r²SCAN+rVV10 run on Sb₂Te₃ (space group Pnma, orthorhombic) finished: average volume per atom = 33.7 A^3/atom; vs expt.: Sb2Te3 (R-3m): volume 31.97 Å³/atom (302 K, diffraction)
r2SCAN meta-GGA run on GaLi₂Na (space group Fm3̄m, cubic) finished: second-largest principal plasma energy ħω_p as a fraction of the largest = 1, flat-surface solar absorptance = 28 %, visible light transmittance of a film 10 nm thick = 68 %, plasmonic FOM (−Re ε/Im ε) at 633 nm = 2.72, reflectivity at 633 nm = 79 %, difference in reflectivity between polarization directions at a wavelength of 633 nm = 0 points
DFT (PBEsol) run on GaCr₂B (space group P6₃/mmc, hexagonal) finished: bulk modulus B_0 = 193 GPa
r²SCAN+rVV10 run on Nd5Bi3 (space group P63/mcm) finished: maximum directional plasma frequency ω_p,max = 3.78 eV, plasma frequency spread Δω_p (max − min) = 1.75 eV
HSE06 hybrid DFT run on Ag₂MgSiPo₄ (space group I4̄, tetragonal) finished: calculated minimum vertical gap between the valence and conduction bands = 0.43 eV
an independent-particle absorption spectrum (r²SCAN+rVV10, shifted to HSE06's gap) run on Nb₂BaO₄ (space group Pmmn, orthorhombic) finished: calculated absorption onset relative to the band gap = 0.08 eV, 589 nm birefringence = 1.533, index of refraction n for 589 nm light = 3.38
an independent-particle absorption spectrum (r²SCAN, shifted to HSE06's gap) run on MgAg₂O₄ (space group I4₁/a, tetragonal) finished: calculated absorption onset relative to the band gap = 0.24 eV, 589 nm birefringence = 0.368, index of refraction n for 589 nm light = 3.18
r2SCAN meta-GGA run on Ni₃Hf (space group Pm3̄m, cubic), (110) facet, treated as non-magnetic finished: work function φ = 4.31 eV